Sb2SeTe2 (space group P2/m), sheet, 2 ML by HSE06+D3 => cleavage energy Ecl 0.3 J m-2
Hf3NbS8 (space group P-3m1), neutral sulfur monovacancy (V_S) (site 2 of 4), periodic cell with 36 atoms by r2SCAN+rVV10 => density of states within about 0.4 eV of the Fermi energy 0.192 states/eV per atom
BaMgGa3 (space group I-4m2), neutral Ba-on-Mg antisite, 25-atom cell by HSE06 hybrid DFT => density of states within about 0.4 eV of the Fermi energy 0.319 states/eV per atom
MgMnGe (space group P4/nmm) by optB86b-vdW => density of states within about 0.2 eV of the Fermi energy 0.562 states/eV per atom, electron spin polarization in an energy window around EF -12.22 %, largest on-site spin moment 1.986 Bohr magnetons; vs experiment: ordered moment = 2.9 μB (powder, for Mn, 2 K, neutron diffraction)
LaY2Ni4Zn2(010) slab (space group C2/m), 6.2 Å thick layer by DFT (PBEsol) => E_surf 1.5 J m-2
Y2Cr2C3 (space group C2/m) by DFT (PBEsol) => ΔEf -0.4 eV per atom
NbRhCu4 (space group F-43m), neutral niobium on the rhodium site (Nb_Rh), periodic cell with 24 atoms by SG4 => density of states within about 0.4 eV of the Fermi energy 0.678 states/eV per atom
VPt2S6 (space group P-3m1), iron-on-vanadium substitution (Fe_V), substitution level 1/4 by r2SCAN+rVV10 => density of states within about 0.4 eV of the Fermi energy 0.305 states/eV per atom, electron spin polarization in an energy window around EF 34.31 %, total spin moment ms of the cell 7.144 Bohr magnetons, largest on-site spin moment 3.283 Bohr magnetons
Hf3Zr2C3N2 (space group Cm), hydrogen-on-carbon substitution (H_C) (site 1 of 3), substitution level 1/9 by SCAN+rVV10 => density of states within about 0.4 eV of the Fermi energy 0.215 states/eV per atom
MoN (molybdenum mononitride) (space group P3m1) by r2SCAN+SOC => density of states within about 0.4 eV of the Fermi energy 0.552 states/eV per atom
ZnMoO4 (zinc molybdate) (space group P21/c), (010) facet, 10.2 Å thick layer by r2SCAN+SOC => calculated direct band gap 4.251 eV; vs experiment: bulk ZnMoO4 (wolframite, P2/c): band gap = 3.22 eV
NaGaAs (space group C2/m) by HSE06 hybrid DFT => unit-cell parameter a 9.765 Å, b 4.010 Å, cell parameter along the c axis 7.281 Å, density 3.962 g/cm^3, mean nearest-neighbor separation 2.661 Å, conventional unit-cell parameter β 99.69 degrees
Y2Nb3C4 (space group C2/m) by r2SCAN+SOC => density of states within about 0.4 eV of the Fermi energy 0.317 states/eV per atom
Cs2Te3 (space group Immm), antimony-on-tellurium substitution (Sb_Te) (4-fold site), substitution level 1/21 by HSE06 hybrid DFT (remark: doubtful: the cells may differ in a second way, such as a distortion that only some of them made, so their differences needn't come from the stated change) => substitution energy 0.4 eV
Rb2Cu2HfTe4 (space group C2/m) by PET-OMat-S (machine-learned potential) => average volume per atom 30 A^3/atom
SiN2 (space group Pa-3), Be substituting for N, 1 in 32 by r2SCAN meta-GGA => calculated largest gap near EF 2.377 eV, calculated energy gap between occupied and unoccupied states 0.000 eV
BaPbF6 (space group R-3), (11-20) surface, 3.7 Å film by DFT (PBEsol) => E_surf 0.2 J m-2
PbSi5Ge6 (space group P3m1), neutral lead on the silicon site (Pb_Si) (site 4 of 5), periodic cell with 36 atoms by r2SCAN meta-GGA (remark: doubtful: the cell's symmetry or starting geometry may have kept it from a lower structure) => avg. 1NN radial relaxation around the defect (+ outward, − inward) 0.233 Å, maximum host-atom displacement 0.274 Å
Cs3Au2I (space group P4/mmm), neutral gold monovacancy (V_Au), 24-atom supercell, referenced to the pure elements by HSE06 hybrid DFT (remark: doubtful: it includes the strain energy of another functional's geometry) => formation enthalpy 0.7 eV
Ce6Ge3Br4Cl2 (space group C2/m) by rev-vdW-DF2+SOC => total magnetic moment per atom 0.3 μB per atom
TiRu6Si5 (space group C2/m), neutral silicon monovacancy (V_Si) (site 3 of 3), 36-atom supercell, referenced to the pure elements by DFT (PBEsol) (remark: doubtful) => formation enthalpy 1.4 eV
Mg3HfNi4 (space group P4/mmm) by SOGGA => density of states within about 0.4 eV of the Fermi energy 0.605 states/eV per atom
LaY2In9 (space group P4/mmm), zirconium-on-yttrium substitution (Zr_Y), substitution level 1/4 by r2SCAN+SOC (remark: doubtful: it includes the strain energy of another functional's geometry) => substitution energy 1.0 eV
HfPd2Ag(110) slab (space group P4/mmm), 4.8 Å thick layer by DFT-LDA => density of states within about 0.2 eV of the Fermi energy 0.431 states/eV per atom